Computed values

compound; space group; case; theory; remark; highest phonon wavenumber at q = 0 (without LO–TO splitting) [cm-1]; observed
Hg4SiGe3Te4; P3m1; -1.5% biaxial strain in the (0001) plane; DFT-PBEsol; without LO-TO splitting; 234; -
YCoNiB₂; I-4m2, tetragonal; -; SevenNet-0 (machine-learned potential); without LO-TO splitting; 529; -
Al₂S₃; C2/m, monoclinic; -; DFT-PBEsol; without LO-TO splitting; 474; -
NiAl₃; C2/m, monoclinic; uniaxially strained by +1% along [100]; hybrid DFT (HSE06); "doubtful: it relaxed to a cell whose proportions differ from the given one's by over 8%; without LO-TO splitting"; 408; -
TiSiC₂; P-4m2, tetragonal; at a pressure of 5 GPa; DFT-PBEsol; without LO-TO splitting; 782; -
Ag₂CoAl₃; P4/mmm, tetragonal; at the lattice parameters of Ir₂CoAl₃; PET-OMat-S (machine-learned potential); without LO-TO splitting; 449; -
CdZn4Se5; R3m; -2.25% biaxial strain in the (0001) plane; Stillinger-Weber (force field); without LO-TO splitting; 338; -
Zn₅S₂SeTe₂; Cm, monoclinic; -1% isotropic strain within the (001) plane; hybrid DFT (HSE06); without LO-TO splitting; 307; -
KSeO2H; P21/m; -; SevenNet-0 (machine-learned potential); without LO-TO splitting; 1941; -
Ga3AlAs2Sb2; P3m1; -2% biaxial strain in the (11-20) plane; DFT-PBEsol; without LO-TO splitting; 357; -
BaCuAs₂; Cmcm, orthorhombic; -; DFT-PBEsol; without LO-TO splitting; 201; -
SrHgSi; P6₃/mmc, hexagonal; uniaxially strained by +0.8% along [0001]; DFT (r2SCAN); "doubtful: the k-mesh, or the interpolation on it, may be too coarse; without LO-TO splitting"; 260; -
Zr₃Sc₃Ru₂Rh₄; I4/mmm, tetragonal; -; DFT (r2SCAN); without LO-TO splitting; 293; -
Mg3NCl2I; Pm; -; DFT (r2SCAN); without LO-TO splitting; 629; -
Hf₅BN₄; I4/m, tetragonal; at a pressure of 3 GPa; PET-OMAD-S (machine-learned potential); without LO-TO splitting; 679; -
CaIrSn; P4/nmm, tetragonal; at a pressure of 6 GPa; PET-OMAD-S (machine-learned potential); without LO-TO splitting; 231; -
C₂SiGe₃; Cm, monoclinic; -; PET-OMAD-S (machine-learned potential); without LO-TO splitting; 958; -
In3AlAs2Sb2; P3m1; -2% uniaxial strain along [0001]; GAM; without LO-TO splitting; 318; -
Ba₄P₂ClBr; P2/m, monoclinic; -; DFT (r2SCAN); without LO-TO splitting; 235; -
Zr₂RuCo₃; R-3m, rhombohedral; -; DFT-PBEsol; without LO-TO splitting; 308; -
ZnO; P3m1; +2.4% biaxial strain in the (0001) plane; DFT (r2SCAN); without LO-TO splitting; 540; unstrained ZnO (P63mc): highest zone-centre phonon 551.7 cm⁻¹ (single crystal, 10 K, inelastic neutron scattering)
ReIn; P6/mmm; -; DFT (r2SCAN); without LO-TO splitting; 246; -
tetrataenite (NiFe); -; +1% isotropic strain within the (110) plane; HSE03; without LO-TO splitting; 245; -
Sb2GeO5; Cmc21; -; DFT (r2SCAN); without LO-TO splitting; 910; -